First-principles data

ZnTe [F-43m] was studied in PBE0, where its rigidity modulus μ of the isotropic aggregate equals 24.6 GPa, its isotropic Young's modulus equals 63.0 GPa, its effective isotropic Poisson ratio equals 0.281, its single-crystal elastic constant C11 equals 69.6 GPa, its single-crystal elastic constant C12 equals 37.2 GPa and its single-crystal elastic constant C13 equals 37.2 GPa. In the lab, ZnTe (F-43m) shows a shear modulus of 23.4 GPa, a Young's modulus of 64 GPa (zincblende, isotropic polycrystal average), a Poisson's ratio of 0.31, a C11 of 71.34 GPa (cubic, single crystal, 298 K) and a C12 of 40.7 GPa (300 K).

tetragonal CuInTe2 (copper indium telluride) [No. 122] was studied in vdW-DF2, where its rigidity modulus μ of the isotropic aggregate equals 15.5 GPa, its isotropic Young's modulus equals 40.2 GPa, its effective isotropic Poisson ratio equals 0.299, its single-crystal elastic constant C11 equals 46.1 GPa, its single-crystal elastic constant C12 equals 27.5 GPa and its single-crystal elastic constant C13 equals 26.7 GPa. Measurements on CuInTe2 (I-42d) find a Young's modulus of 64 GPa (chalcopyrite, ultrasound) and a Poisson's ratio of 0.313.

Within DFT-r2SCAN, trippkeite (CuAs2O4) is found to have a rigidity modulus μ of the isotropic aggregate of 17.2 GPa, an isotropic Young's modulus of 44.3 GPa, an effective isotropic Poisson ratio of 0.286, a single-crystal elastic constant C11 of 34.8 GPa, a single-crystal elastic constant C12 of 26.7 GPa and a single-crystal elastic constant C13 of 17.2 GPa.

goslarite (ZnSO4·7H2O) was studied in revPBE+D3, where its rigidity modulus μ of the isotropic aggregate equals 11.6 GPa, its isotropic Young's modulus equals 30.5 GPa, its effective isotropic Poisson ratio equals 0.310, its single-crystal elastic constant C11 equals 39.1 GPa, its single-crystal elastic constant C12 equals 21.4 GPa and its single-crystal elastic constant C13 equals 20.9 GPa.

Within DFT-HSE06, Mn5Si3O12 [Ia-3d] is found to have a rigidity modulus μ of the isotropic aggregate of 60.3 GPa, an isotropic Young's modulus of 159 GPa and an effective isotropic Poisson ratio of 0.321.

Within BLYP, rock-salt HfN [No. 225] is found to have a rigidity modulus μ of the isotropic aggregate of 138 GPa, an isotropic Young's modulus of 348 GPa, an effective isotropic Poisson ratio of 0.265, a single-crystal elastic constant C11 of 512 GPa, a single-crystal elastic constant C12 of 114 GPa and a single-crystal elastic constant C13 of 114 GPa. Measurements on HfN (Fm-3m) find a shear modulus of 174 GPa (rock salt), a Young's modulus of 530 GPa (fcc), a Poisson's ratio of 0.25 (cubic), a C11 of 679 GPa (rock salt) and a C12 of 119 GPa (295 K, neutron scattering).

half-Heusler TiCoSb [No. 216] was studied in AM05, where its rigidity modulus μ of the isotropic aggregate equals 82.8 GPa, its isotropic Young's modulus equals 211 GPa, its effective isotropic Poisson ratio equals 0.276, its single-crystal elastic constant C11 equals 288 GPa, its single-crystal elastic constant C12 equals 91.3 GPa and its single-crystal elastic constant C13 equals 91.3 GPa. In the lab, it shows a Young's modulus of 196 GPa (half-Heusler, polycrystal, spark plasma sintered, PEM).

Within r²SCANh, ferroelectric NaNO2 is found to have a rigidity modulus μ of the isotropic aggregate of 13.3 GPa, an isotropic Young's modulus of 34.9 GPa, an effective isotropic Poisson ratio of 0.311, a single-crystal elastic constant C11 of 37.8 GPa, a single-crystal elastic constant C12 of 24.6 GPa and a single-crystal elastic constant C13 of 11.8 GPa.